Computed values

Q: What does DFT (r2SCAN) give for Ga4As2O9 in Cccm?
A: The formation energy is -1.7 eV/atom.

Q: What does the Bethe-Salpeter equation (on r2SCAN's bands, from G0W0's gap) give for cesium lithium oxide (CsLiO) in P4/nmm, no. 129 (gap: G0W0)?
A: The calculated photon energy of the first bright exciton (counted from G0W0's gap) is 3.54 eV.

Q: What does r2SCAN+U give for potassium manganese oxide (KMn8O16) in P1, no. 1 (remark: the magnetic order is undecided)?
A: The largest atomic moment is 3.18 μB, the magnetisation is 0.30 T and the lead of parallel spins over the best other order is -12.3 meV per magnetic atom.

Q: What does DFT (r2SCAN) give for TaNi2Pt in Pmn21?
A: The bulk modulus is 258 GPa.

Q: What does DFT (r2SCAN) give for BaHfZr5Pb intermetallic in Cmcm, no. 63?
A: The magnetic moment is 0.0 μB/atom.

Task: estimate the r2SCAN+rVV10 result for wurtzite AlP in P63mc, no. 186.
Answer: mean surface energy of the equilibrium shape 1.16 J/m², share of the equilibrium shape on its main form of face 39 % and flatness of the equilibrium shape 1

Task: estimate the r2SCAN+rVV10 result for vanadium manganese phosphide (VMnP) in Pnma, no. 62.
Answer: volume 12 Å³/atom

Task: estimate the DFT (r2SCAN) result for chalcopyrite ZnSiAs2 in I-42d, no. 122.
Answer: density 4.71 g/cm³, energy above competing phases -107 meV/atom and cohesive energy 3.24 eV/atom
Experiment gives it a density of 4.7 g/cm³ (chalcopyrite).

Q: What does hybrid DFT (HSE06) give for BaSnSi5N8 in Cm, no. 8?
A: The volume is 13 Å³/atom.

Q: What does r2SCAN+rVV10 give for lanthanum cobalt boride (LaCo2B2) in I4/mmm, no. 139?
A: The formation energy is -0.4 eV/atom.

Q: What does DFT (r2SCAN) give for the (10-14) surface of MgTaN2 in R-3m?
A: The work function is 2.5 eV.

Q: What does r2SCAN+rVV10 give for AsSeCl in P21/c, no. 14?
A: The formation energy is -0.4 eV/atom.

Task: estimate the DFT (r2SCAN) result for Zn3Si7P6 in I-43m, no. 217.
Answer: shear modulus 61 GPa and Young's modulus 150 GPa

Q: What does DFT (r2SCAN) give for zirconium titanium oxide (Zr2TiO6) in P321, no. 150?
A: The shear modulus is 82 GPa and the Young's modulus is 216 GPa.

Task: estimate the DFT (r2SCAN) result for α-B in R-3m.
Answer: formation energy 0.0 eV/atom
Experimentally, B (amorphous) has a formation enthalpy of 3.77 kJ/mol (298 K).

Task: estimate the DFT-PBEsol result for strontium yttrium niobium oxide (Sr2YNbO6) in P21/c, no. 14.
Answer: volume 14 Å³/atom
When Sr2YNbO6 (P21/c) is measured, the volume is 14.05 Å³/atom (293 K, diffraction).